rhombohedral Lu6WO12 (R-3) / r2SCAN meta-GGA / free path beyond which half of the heat is carried at 300 K by the Boltzmann equation in r2SCAN 25.8 nm / share of the heat-carrying phonons' scattering that is by four-phonon collisions at 300 K by the Boltzmann equation in r2SCAN 20.2 %
MgZr4C3 (R-3m) / r2SCAN meta-GGA / volume 16.0 Å³ per atom
calcite-type FeBO3 (R-3c) / r2SCAN+U / shear modulus 104 GPa / Young's modulus 264 GPa [experimental value: shear modulus = 115.1 GPa (trigonal, 298 K, Hill average of single-crystal stiffnesses, Brillouin scattering)]
cubic SnS2 (Fd-3m) / HSE06 hybrid DFT / calculated band gap 2.15 eV [experimental value: SnS2 (CdI2 type, P-3m1): band gap = 2.22 eV (single crystal, 300 K, indirect, allowed transitions, optical absorption)]
MnSb2O4 (P42/mbc) / HSE06 hybrid DFT / free path beyond which half of the heat is carried at 300 K by the Boltzmann equation in HSE06 13.0 nm / share of the heat-carrying phonons' scattering that is by four-phonon collisions at 300 K by the Boltzmann equation in HSE06 19.7 % / rise in the lattice thermal conductivity in HSE06 at 300 K with one isotope of each element 0.6 %
tetragonal TlGaTe2(110) (I4/mcm) / r2SCAN+rVV10 / ionization potential 4.50 eV
triclinic SrAs2P (P-1) / r2SCAN meta-GGA / shear modulus 24 GPa / Young's modulus 61 GPa
trigonal MgZn2As2 (P-3m1) / optB86b-vdW / formation energy -0.33 eV per atom
orthorhombic Ag4Au3 (Immm) / the Boltzmann equation for a metal (r2SCAN, scaled by Ziman's formula, with PBEsol's spin-orbit correction) / phonon-limited resistivity at 77 K by Ziman's formula in r2SCAN, with any correction for spin-orbit coupling 0.72 μΩ cm
rhombohedral YScN2 (R-3m) / r2SCANh / calculated least direct gap 1.68 eV / calculated band gap with spin-orbit coupling 0.96 eV / density 5.19 g/cm³ / energy above competing phases 60 meV/atom
rhombohedral Sn2Te5(0001) (R-3m) / r2SCAN meta-GGA / surface energy 0.05 J/m²
hexagonal YZrB4 (P6/mmm) / r2SCAN meta-GGA / shear modulus 201 GPa / Young's modulus 453 GPa
tetragonal Zr2Ni2Pd (P4/mbm) / r2SCAN meta-GGA / London penetration depth without defects in r2SCAN, with any correction for spin-orbit coupling 65 nm / coherence length without defects in r2SCAN, with any correction for spin-orbit coupling 1101 nm / product of λ and the phonons' mean square energy in r2SCAN, with any correction for spin-orbit coupling 121 meV² / logarithmic mean energy of the phonons that couple in r2SCAN, with any correction for spin-orbit coupling 14.3 meV
tetragonal Pd8Sn2Ge(113) (P4/mmm) / r2SCAN meta-GGA / surface energy 1.31 J/m²
chalcopyrite AgAlS2 / r2SCAN+rVV10 / volume 21.0 Å³ per atom [experimental value: volume = 20.80 Å³/atom (diffraction)]
rhombohedral Ba3W2O9 (R-3c), temperature: 900, bands: hse06, carriers: electrons, doping: 19 / r2SCAN's bands fitted to HSE06's (without spin-orbit coupling) / band gap of the bands used, in HSE06 5.03 eV
orthorhombic Nb7Mo5 (Cmmm) / r2SCAN meta-GGA / phonon-limited resistivity at 300 K along the best direction 6.93 μΩ cm
orthorhombic Tb2Co3Ge5 (Ibam) / DFT (PBEsol) / volume 15.7 Å³ per atom
rhombohedral Li4NCl (R-3m) / r2SCAN meta-GGA / scattering efficiency of the strongest Raman line above 50 cm⁻¹ 192.7 10⁻⁹ per cm and steradian / scattering efficiency of all the Raman lines above 50 cm⁻¹, longitudinal ones aside 531.9 10⁻⁹ per cm and steradian / share of the strongest Raman line in the spectrum's area 36 % / highest vibration at Γ, without the longitudinal shift 626 cm⁻¹
cubic ZrOSe (P2_13), temperature: 300 / Boltzmann equation in PBEsol / mean lattice thermal conductivity at 300 K by the Boltzmann equation in PBEsol 7.59 W/(m K) / lattice thermal conductivity in its worst direction at 300 K by the Boltzmann equation in PBEsol 7.59 W/(m K) / ratio of the best direction's lattice thermal conductivity to the worst's at 300 K by the Boltzmann equation in PBEsol 1.00 / mean width of the phonons, as a share of their frequency, at 300 K by the Boltzmann equation in PBEsol 0.70 % / share of the lattice thermal conductivity that is tunnelling between modes at 300 K by the Boltzmann equation in PBEsol 1.64 %
tetragonal CsN3(112) / r2SCAN meta-GGA / surface energy 0.15 J/m²
rhombohedral Ni3In2S2 (R-3m) / DFT (PBEsol) / logarithmic mean energy of the phonons that couple 17.5 meV / product of λ and the phonons' mean square energy 163 meV²
tetragonal CdBeSe2 (I-42d), temperature: 300 / DFT (PBEsol) / lattice thermal conductivity along c at 300 K by the Boltzmann equation in PBEsol 6.56 W/(m K)
Ba3Al3NbSi2O14 (P321) / r2SCAN meta-GGA / lattice thermal conductivity along a at 300 K by the Boltzmann equation in r2SCAN 3.18 W/(m K) / lattice thermal conductivity along b at 300 K by the Boltzmann equation in r2SCAN 3.18 W/(m K) / lattice thermal conductivity along c at 300 K by the Boltzmann equation in r2SCAN 4.45 W/(m K) / free path beyond which half of the heat is carried at 300 K by the Boltzmann equation in r2SCAN 36.7 nm / mean lattice thermal conductivity with one isotope of each element at 300 K by the Boltzmann equation in r2SCAN 3.64 W/(m K) / share of the heat-carrying phonons' scattering that is by four-phonon collisions at 300 K by the Boltzmann equation in r2SCAN 7.2 %
CuPdSbS3 (P212121) / r2SCAN meta-GGA / electronic permittivity by r2SCAN 17.29
rhombohedral NiSn(BO3)2 (R-3) / r2SCAN, quasi-harmonic to first order / mean linear thermal expansion at 300 K by r2SCAN 6.1 10⁻⁶/K / mean linear thermal expansion from 300 to 1000 K by r2SCAN 7.6 10⁻⁶/K / mean Grüneisen parameter at 300 K by r2SCAN 1.12 / thermal pressure coefficient at 300 K by r2SCAN 3.02 MPa/K
rhombohedral ZnInGaO4 (R3m), temperature: 300, mass of: In, mass: 52.0 / Boltzmann equation in r2SCAN, with In's mass set to 52 / share of the lattice thermal conductivity that is tunnelling between modes at 300 K by the Boltzmann equation in r2SCAN, with one element's mass changed 1.18 % / share of the heat-carrying phonons' scattering that is by four-phonon collisions at 300 K by the Boltzmann equation in r2SCAN, with one element's mass changed 5.7 % / free path beyond which half of the heat is carried at 300 K by the Boltzmann equation in r2SCAN, with one element's mass changed 104.1 nm / lattice thermal conductivity along a at 300 K by the Boltzmann equation in r2SCAN, with one element's mass changed 23.88 W/(m K) / lattice thermal conductivity along b at 300 K by the Boltzmann equation in r2SCAN, with one element's mass changed 23.88 W/(m K) / lattice thermal conductivity along c at 300 K by the Boltzmann equation in r2SCAN, with one element's mass changed 13.99 W/(m K)
hexagonal CeCu2Zn3(10-10) (P6/mmm) / r2SCAN meta-GGA / surface energy 1.22 J/m²
tetragonal MgAl2SiN4 (I-42m) / DD-r2SCANH / excess of the least direct gap over the band gap by DD-r2SCANH 0.20 eV
tetragonal Al2BiSb (I-42d) / AMSET without the carriers' screening of phonons (r2SCAN's bands fitted to HSE06's, with spin-orbit coupling) / Seebeck coefficient with 10¹⁹ holes per cm³ at 600 K by AMSET 330 μV/K / rate at which polar phonons scatter holes in the pure crystal at 600 K 18.0 per ps
rhombohedral La3O3Se (R-3) / r2SCAN+rVV10 / calculated least direct gap 0.47 eV
monoclinic Zr8O2N3 (C2/m) / r2SCAN meta-GGA / net magnetic moment 0.00 μB per atom